Simulation summary

| crystal | symmetry | case | method | remark | net magnetic moment [μB per atom] | measured |
|---|---|---|---|---|---|---|
| tetragonal NiTaO4(110) surface | I4_1md | d_slab = 9.3 Å | r2SCAN+rVV10 | - | 0.17 | - |
| IrCo | - | (010) thin film, ~8 Å slab cut parallel to {0001} of the hexagonal parent structure, with Ni occupying the outermost Co sites | r2SCAN | - | 0.81 | - |
| tetragonal Ca2Mn3NiAs4 | P-4m2 | - | N12 | - | 0.99 | - |
| monoclinic potassium tetrachloroferrate(III) | P2_1/c | (001)-oriented surface, d_slab = 4.9 Å | PBEsol | - | 0.83 | - |
| rhombohedral Fe6Co(0001) surface | R-3m | d_slab = 11.3 Å | r2SCAN | - | 2.59 | - |
| hexagonal chromium dinitride(11-20) surface | P-6m2 | d_slab = 6.7 Å | r2SCAN+rVV10 | doubtful | 0.27 | - |
| monoclinic V4Pd4AgAu3 | C2 | - | WC | - | 0.00 | - |
| tetragonal Zr2TaFe | P4mm | - | LDA | - | 0.16 | - |
| trigonal KCrOsO6(11-20) surface | P312 | d_slab = 10.2 Å | HSEsol | not the ground state | 0.22 | - |
| tetragonal MnFe4PtNi4 | P4mm | - | BEEF-vdW | - | 1.54 | - |
| cubic Co2FeSi | Pm-3m | - | WC | - | 1.28 | Co2FeSi (L2_1 Heusler, Fm-3m): saturation moment per atom 1.492 μB (5 K, SQUID magnetometry) |
| monoclinic Mn2Zn5(001) surface | C2/c | d_slab = 10.2 Å | HISS | not the ground state | 1.24 | - |
| orthorhombic Pt3Ni(110) surface | Pmmm | d_slab = 4.4 Å | HSE12 | - | 0.73 | - |
| orthorhombic MnIr5(010) surface | Cmmm | d_slab = 5.7 Å | r2SCAN | - | 0.41 | - |
| hexagonal ZrCoC(10-10) surface | P-62m | d_slab = 5.1 Å | PBEsol | - | 0.06 | - |
| tetragonal Ti4VGa3 | I4/mcm | - | PBEsol | - | 0.15 | - |
| hexagonal MnRhAs(11-20) surface | P6_3mc | d_slab = 6.0 Å | PBEsol | - | 1.26 | - |
| orthorhombic bismuth manganite | - | - | BEEF-vdW | - | 0.80 | BiMnO3 (monoclinic distorted perovskite, C2/c): saturation moment per atom 0.784 μB (magnetization) |
| Ti3Co3RuAl | C2221 | - | r2SCAN | - | 0.25 | - |
| tetragonal Li4IrO4 | I4/m | - | PBEsol | not the ground state; doubtful: two programs disagree under PBEsol | 0.33 | - |
| hexagonal iron carbodiimide(11-20) surface | P6_3/mmc | d_slab = 7.6 Å | r2SCAN | not the ground state | 1.00 | - |
| MnGe4Se5 | - | (100) thin film, thickness ≈ 9 Å, Pb substituted for the outermost Ge | SOGGA | - | 0.50 | - |
| monoclinic Hf2Zr2VSe10 | C2/m | two-dimensional crystal, 2-layer slab | r2SCAN+D3(BJ) | - | 0.07 | - |
| LaCu2F6 | C2/m | (110) surface, 7.4 Å film | HSE06 | - | 0.11 | - |